Calculated properties

Cs₄Fe₂S₅ (Cm) | PET-OMat-S (machine-learned potential) (remark: not the ground state) | energy of formation: -0.8 eV/atom
hexagonal MnCoGe (P63/mmc) | DFT (PBE) | net moment: 1.0 μB/atom; vs observed: saturation moment per atom 0.92 μB (Ni2In type, approximate)
LiNb₂O₅ (Cmmm), +2.25% strain along the [010] axis, no transverse cell relaxation | DFT (PBE) | density of states within about 0.2 eV of the Fermi level: 0.233 states/eV per atom
TaSe₂ (P6₃/mmc) | vdW-DF-cx | density of states within about 0.2 eV of the Fermi level: 0.780 states/eV per atom
RbPb₂O₆I (Fm3̄m) | MACE-MPA-0 (machine-learned potential) | energy of formation: -0.9 eV/atom
L12 TaIr₃ (Pm3̄m) | r2SCAN meta-GGA | volume: 15 Å³/atom; vs observed: volume 14.67 Å³/atom (diffraction)
Co₄SnP (P6̄m2) | DFT (PBE) | volume: 12 Å³/atom
Ge₂PBr, ultrathin sheet, biaxial in-plane strain ε = -2% | r2SCAN meta-GGA | ionization energy: 5.3 eV